Computed values

We ran PBEsol on the (001) surface of CoPdSi2 (P21) (13.8 Å film) and found that its mean distance to the closest neighbouring atom is 2.333 Å, its film thickness (nucleus to nucleus) is 12.79 Å and its smallest interatomic separation is 2.251 Å. When orthorhombic ordered Ta0.75Nb0.25S2 (Pmm2, no. 25) is calculated with PBE+D3(BJ) (remark: doubtful), the density of states within about 0.4 eV of the Fermi energy is 0.626 states/eV per atom. When cubic Laves phase Al2Ca is calculated with revTPSS, the density of states within about 0.4 eV of the Fermi energy is 0.520 states/eV per atom. When the (100) surface of tetragonal Al2Ru (I4/mmm, no. 139) (6.3 Å film) is calculated with HSE06, the workfunction is 4.21 eV. We ran PBE on the neutral point defect V(C) in trigonal Cr2Ti4CN (P-3m1, no. 164) (32-atom cell, from the pure elements) and found that its E_f is 1.79 eV. When the (11-20) surface of ilmenite-type LiAsO3 (9.6 Å film) is calculated with HSE06@PBE, the ionization potential is 8.82 eV. When the (11-20) surface of Ge3Si3C2 (P3m1) (6.7 Å film) is calculated with PBEsol, the mean distance to the closest neighbouring atom is 2.038 Å, the film thickness (nucleus to nucleus) is 6.497 Å and the smallest interatomic separation is 1.819 Å. We ran PBEsol on the (010) surface of orthorhombic NiFeB2 (Pmn21, no. 31) (10.2 Å film) (remark: doubtful) and found that its surface energy is 2.84 J/m2. We ran r²SCAN on the point defect In(Si) in orthorhombic CdNa2SiO4 (C2221, no. 20) (1 in 4) and found that its M_tot per cell is 1.001 μ_B and its largest on-site spin moment is 0.202 μ_B. When cubic NiMg3K4F12 (Im-3m, no. 229) is calculated with PBEsol, the enthalpy of formation is -3.00 eV/atom. When the (001) surface of rutile GeO2 (P42/mnm, no. 136) (7.2 Å film) is calculated with PBE, the computed band gap is 0.45 eV. Experimentally, bulk GeO2 (rutile, P42/mnm) has a band gap of 4.68 eV (10 K, optical absorption). When orthorhombic CrI2 is calculated with PBE+D3(BJ), the magnetic moment per atom is 1.33 μB per atom. We ran PBE on the (100) surface of tetragonal TiBrCl (P4/nmm, no. 129) (9.2 Å film) and found that its mean distance to the closest neighbouring atom is 2.619 Å, its film thickness (nucleus to nucleus) is 7.744 Å and its smallest interatomic separation is 2.520 Å. We ran PBEsol on the (001) surface of C49 TiSi2 (7.1 Å film) and found that its density of states within about 0.2 eV of the Fermi energy is 0.447 states/eV per atom. When a neutral H vacancy (next to 6 H, 3 Hf and 1 Zr) in HfZrH4 (Imma) (24-atom cell) is calculated with r²SCAN, the mean outward relaxation of the nearest neighbours around the defect is -0.014 Å and the max. displacement of host atoms is 0.038 Å. We ran PBE on the (110) surface of tetragonal Pt4Ru (I4/mmm, no. 139) (7.8 Å film) and found that its workfunction is 5.48 eV.